orthorhombic yttrium trifluoride
functional: r²SCANh
V/N: 12 A^3/atom
lab value: volume = 11.96 Å³/atom (diffraction)

cesium hydroxide [Cmc2₁, #36]
functional: GGA-PBEsol
V/N: 17 A^3/atom

ThO2 [Fm-3m]
functional: r²SCAN, Reuss's bound at 300 K
B0: 193 GPa
lab value: bulk modulus = 195.3 GPa

ammonium chloride phase III
functional: MS2
ΔEf: -0.6 eV/atom
lab value: NH4Cl (solid, Pm-3m): formation enthalpy = -315.4 kJ/mol, or -0.5448 eV/atom (298 K)

metallic lead [Fm3̄m, #225]
functional: r²SCAN
B0: 44 GPa
lab value: bulk modulus = 46 GPa (fcc)

chalcopyrite silver indium diselenide [I4̄2d, #122]
functional: vdW-DF2
ΔEf: -0.4 eV/atom
lab value: formation enthalpy = -241.8 kJ/mol, or -0.6265 eV/atom

L10 platinum manganese
functional: LDA
V/N: 13 A^3/atom
lab value: volume = 14.66 Å³/atom (diffraction)

Mg2GeSe4 [Pnma]
functional: HSEsol
ΔEf: -1.0 eV/atom

t-zirconium dioxide
functional: PBE0
V/N: 11 A^3/atom
lab value: volume = 11.13 Å³/atom (diffraction)

BaNd₂Ti₃O₁₀ [P2₁/m, #11]
functional: r²SCAN
remark: it relaxed far from the starting structure; of the electrons alone, at long wavelengths
refractive index n: 2.21
birefringence: 0.0888

hexagonal holmium manganite [P6₃cm, #185]
functional: revPBE
unit-cell edge length a: 6.177 Å
cell parameter along the c axis: 11.535 Å
lab value: a = 6.134, c = 11.406 Å (hexagonal, polycrystal, 298 K, X-ray diffraction)

alpha-lithium iridate
functional: vdW-DF3-opt2
magnetic moment per atom: 0.2 μ_B/atom

zircon-type holmium orthophosphate
functional: r²SCAN
unit-cell edge length a: 6.863 Å
cell parameter along the c axis: 5.996 Å
lab value: a = 6.877, c = 6.018 Å (diffraction)

Bi3FeMo2O12 [C2/c]
functional: r²SCAN+D3
remark: D3 may have made this false
V/N: 14 A^3/atom

perovskite europium manganite
functional: HSE06+D3
V/N: 11 A^3/atom
lab value: volume = 11.67 Å³/atom (diffraction)

CsLaP₄O₁₂ [P2₁, #4]
functional: vdW-DF2
ΔEf: -2.5 eV/atom